| formula | symmetry | case | method | remark | result | experimental value |
|---|---|---|---|---|---|---|
| M-carbon (C) | C2/m | - | PBEsol | - | V/N 5.9 A^3/atom | C (Fd-3m): volume 5.67 Å³/atom (293 K, diffraction) |
| cubic intermetallic TiCoPtZn | F-43m | fixed TiCoNiZn cell | PBEsol | - | magnetization M 0.20 μB/atom | - |
| orthorhombic Cd₂HgS₂Se | Imm2 | - | PBE0@PBE | - | calculated Eg 1.82 eV | - |
| triclinic iron cobalt boride FeCoB₂ | P1 | - | PBEsol | - | V/N 7.6 A^3/atom | - |
| orthorhombic intermetallic AuIn₂ | Pnma | biaxial ε∥ = -3%, (001) plane | r2SCAN | - | V/N 22.2 A^3/atom | unstrained AuIn2 (Fm-3m): volume 22.91 Å³/atom (diffraction) |
| Heusler Co₂FeGa | - | - | r2SCAN | - | V/N 11.4 A^3/atom | volume 11.80 Å³/atom (diffraction) |
| orthorhombic lanthanum cobalt bismuth antimonide La₄CoBiSb | Amm2 | uniaxial [100] strain of +1.5% | HSE06 | - | V/N 30.4 A^3/atom | - |
| tetragonal copper gallium telluride CuGa₂Te₄ | P-42m | - | r2SCAN | - | heat of formation -0.30 eV per atom | - |
| trigonal cesium potassium fluoride CsK₂F₃ | P-3m1 | - | HSE06 | - | bulk modulus K 26 GPa | - |
| monoclinic ruthenium(VIII) oxide | C2/c | at 1.5 GPa | HSE06+D3 | - | calculated direct band gap 3.808 eV; optical transition energy (median) 6.918 eV | - |
| Sc4Pd3Au | Pm | - | PBEsol | - | electronic density of states near the Fermi level (within about 0.2 eV) 0.660 states/eV per atom | - |
| Li3CuBr6 | R3 | - | PBEsol | - | largest atomic spin magnetic moment 0.580 μB | - |
| monoclinic In₈N₄P₂SbAs | Cm | - | HSEsol | - | electronic density of states near the Fermi level (within about 0.4 eV) 0.095 states/eV per atom | - |
| cubic intermetallic TiFe₄Zn | F-43m | (110) in-plane biaxial strain of +1.6%, no out-of-plane cell relaxation | mBEEF | doubtful | electronic density of states near the Fermi level (within about 0.2 eV) 0.755 states/eV per atom; spin polarization P close to the Fermi level -38.03 %; largest atomic spin magnetic moment 2.113 μB | - |
| orthorhombic chromium monoboride | - | [001]–[010] shear strain: +3% | HSE12s | - | electronic density of states near the Fermi level (within about 0.2 eV) 0.422 states/eV per atom; mean Fermi speed 4.930 10⁵ m/s; energy difference ΔE with respect to the unstrained lattice 5.329 meV/atom; shear stress 7.211 GPa | - |
| tetragonal intermetallic Co₃Ni₂Cu | P4mm | - | BEEF-vdW | - | magnetization M 1.03 μB/atom | - |
| chalcostibite copper antimony disulphide | Pnma | at 3 GPa | r2SCAN | - | electron effective mass m* 0.85 m₀ | - |
| tetragonal intermetallic Co₄Rh | I4/m | - | LAK | doubtful: it includes the strain energy of another functional's geometry | heat of formation -0.05 eV per atom | - |
| ZrHfSi | I4/mmm | - | PET-OMat-S (machine-learned potential) | - | bulk modulus K 119 GPa | - |
| tetragonal intermetallic Mn₂PtPdNi₂ | P4/mmm | - | PBEsol | - | unit-cell edge length a 2.767 Å; c-axis length 10.13 Å; ρ_calc 11.32 g/cm³; average distance from each atom to its closest neighbor 2.528 Å; minimum first-shell coordination distance d_min of Pd 2.673 Å; distance from palladium to the furthest atom in its first coordination sphere 2.767 Å | - |
| rhombohedral magnesium aluminum selenide Mg₃Al₂Se₆ | R3 | - | r2SCAN | - | electron effective mass m* 0.26 m₀ | - |
| ZrMoSi | Pnma | +2% biaxial strain in the (100) plane | LDA | - | electronic density of states near the Fermi level (within about 0.4 eV) 0.510 states/eV per atom | - |
| trigonal Y₂H₂BrI₃ | P-3m1 | P-3m1-ordered, unlike-pair fraction 20% | HSE06+D3 | - | V/N 25.9 A^3/atom | - |
| Hf6NO | R-3 | - | SevenNet-0 (machine-learned potential) | - | heat of formation -1.10 eV per atom | - |